First-principles data

According to PBE, Y3Rh2Ni2Ge4 (Immm) has a total magnetic moment per atom of 0.00 μB per atom. According to PBEsol, monoclinic Na6BiSbO8 (P2, #3) has a conduction-band effective mass of 0.42 mₑ. At the PBE level, cubic KBaTiBiO6 (F-43m, #216) (under 12 GPa) shows an a-axis lattice constant of 8.031 Å, a mass density of 6.787 g/cm^3, an average nearest-neighbor distance of 2.133 Å and a mean distance d_avg of the 12 nearest atoms from the K site of 2.840 Å. Experimentally, CuS2 (P21) has a volume of 15.50 Å³/atom (293 K, diffraction). At the revPBE level, CuS2 (Pnnm) shows a cell volume per atom of 17.3 Å3/atom. According to rev-vdW-DF2, monoclinic ferrous chloride (C2/m, #12) (cell parameters taken from CuCl2) has a calculated E_g of 0.00 eV. At the AM05 level, MnFePdNi5 (P4/mmm) shows a total magnetic moment per atom of 1.20 μB per atom. According to PBE, rhombohedral InBP2 (R3m, #160) (under biaxial strain of +3% in the (10-10) plane) has an a-axis lattice constant of 3.658 Å, a c of 38.87 Å, a mass density of 4.049 g/cm^3, an average nearest-neighbor distance of 2.191 Å, a smallest first-neighbour distance of indium of 2.477 Å and a first-shell In bond distance (max.) of 2.636 Å. Experiment gives Zn0.75Mg0.25S (alloy, P63mc) a band gap of 3.95 eV (film, 300 K, optical transmission). At the PBE level, MgZn3S4 (Pmm2) (+2% biaxial strain in the (001) plane) shows a calculated E_g^dir of 2.125 eV.